Crystal; Symmetry; System; Theory; Remark; Result; experiment
CoPdNi2; Pmm2; +2.4% biaxial strain in the (010) plane; EAM (force field); -; atomic volume 12.5 Å^3/atom; -
CsCl-type BeTi; -; -; GGA-PBEsol; without LO-TO splitting; highest optical phonon frequency at Γ 490 cm-1; -
PdPtSbCd; P3m1; -; PET-MAD-S 1.6 (machine-learned potential); -; formation energy from the elements -0.39 eV atom⁻¹; -
PbCdTe2; P3m1; -; PET-OMAD-S (machine-learned potential); -; formation energy from the elements -0.22 eV atom⁻¹; -
Li6O2ClBr; P4/mmm; +2% biaxial strain in the (001) plane, other dimensions held; MACE-MPA-0 (machine-learned potential); -; "strain energy Es 3.918 meV atom⁻¹; average in-plane normal stress (+ tensile, − compressive) 2.378 GPa"; -
Ru2NiCu3; P-3m1; -; GGA-PBE; -; formation energy from the elements 0.16 eV atom⁻¹; -
HfTa3CN3; Amm2; -; PET-OMat-S (machine-learned potential); -; formation energy from the elements -1.10 eV atom⁻¹; -
Ba2YNbO6; P4/mmm; P4/mmm order with 33% unlike pairs; PET-OMat-S (machine-learned potential); -; atomic volume 15.7 Å^3/atom; Ba2YNbO6 (Fm-3m): volume 14.99 Å³/atom (diffraction)